Simulation summary

YCoGa₅ in P4/mmm
functional: MACE-MPA-0 (machine-learned potential)
energy of formation: -0.48 eV/atom

TiNbRu2 in P4/mmm
functional: DFT (PBEsol)
density of states within about 0.2 eV of the Fermi level: 0.778 states/eV per atom
mean Fermi velocity: 3.494 10⁵ m/s

CdI2-type SiS₂
functional: PBE+D3(BJ)
energy relative to the Ibam structure: 24.97 meV/atom

defect chalcopyrite CdGa2Se4 in I-4
functional: DFT (PBEsol)
energy of formation: -0.59 eV/atom

PtPdSi₂ in Pmc2₁
functional: DFT (PBEsol)
density of states within about 0.2 eV of the Fermi level: 0.241 states/eV per atom

MgIn₂GeO₆ in P6̄m2
functional: MACE-MPA-0 (machine-learned potential)
remark: without LO-TO splitting
top optical phonon: 731 cm-1

Ba₃ZrTi₂O₉ in Amm2
functional: PBE0
calculated smallest direct gap: 4.516 eV

GdZn₃ in Pmmm
functional: MACE-MPA-0 (machine-learned potential)
remark: not the ground state
energy of formation: -0.20 eV/atom

SiO₂ in P6₄22, +1.6% biaxial strain in the (0001) plane, other dimensions held
functional: PBE+D3
calculated band gap: 5.48 eV
experimental value: unstrained SiO2 (quartz, P3121): band gap 9.0 eV (approximate)

BiAlO3 in P63/mmc
functional: r2SCAN meta-GGA
mean electron mass: 0.29 m_e

SnGe3Se4 in Pm
functional: GW (G0W0 from PBE)
calculated smallest direct gap: 1.107 eV

WBiF in P-6m2, at 1 GPa
functional: LDA (VWN)
density of states within about 0.2 eV of the Fermi level: 1.179 states/eV per atom

In₅GaTe₄Se₂, atomically thin sheet, +3% biaxial strain in its plane
functional: HSE06 hybrid DFT
calculated band gap: 1.81 eV

LiNbO₃ in C2/m, +1% uniaxial strain along [010], other dimensions held
functional: r²SCAN+rVV10
remark: doubtful
hole mass (harmonic mean over directions): 1.487 m_e

MnS₂ in Pa3̄, -2.25% uniaxial strain along [111]
functional: DFT (PBEsol)
net moment: 0.33 μB/atom

HfZrS₃Se in P3m1, -1% uniaxial strain along [0001]
functional: DFT-LDA
calculated band gap: 0.32 eV

ZnZrO₂Br₂ in P4mm
functional: PBE+D3(BJ)
energy of formation: -1.91 eV/atom

WNbP₂Br₂ in P6̄m2, -0.8% biaxial strain in the (0001) plane
functional: rev-vdW-DF2
lattice constant a: 3.242 Å
lattice constant c: 12.61 Å
density: 7.214 g/cm³
mean distance to the nearest neighbour: 2.559 Å
shortest distance from Br to its first shell of neighbours: 2.655 Å
longest distance from Br to its first shell of neighbours: 2.655 Å

BaSe₂ in I4/mmm
functional: PBE+D3
remark: without LO-TO splitting
top optical phonon: 260 cm-1

double perovskite Ba₂ZnMoO₆
functional: DFT (PBEsol)
remark: without LO-TO splitting
top optical phonon: 776 cm-1
experimental value: highest zone-centre phonon 785 cm⁻¹ (powder, Raman)

ordered Ga₀.₇₅Al₀.₂₅As in Cm, +3% uniaxial strain along [001]
functional: HSE06@PBE
calculated smallest direct gap: 1.288 eV
experimental value: Ga0.75Al0.25As (alloy, F-43m): band gap 1.81 eV (film, 300 K, direct, reflectivity)

ordered Sn₀.₂₅Ge₀.₇₅ in P6₃mc, +1% biaxial strain in the (0001) plane
functional: DFT (PBEsol)
volume: 26.1 Å³/atom

Mg5SnO6 in C2/m
functional: SevenNet-0 (machine-learned potential)
energy of formation: -2.28 eV/atom

ordered InAs₀.₅Sb₀.₅ in P4̄m2
functional: DFT (PBE)
energy of formation: -0.17 eV/atom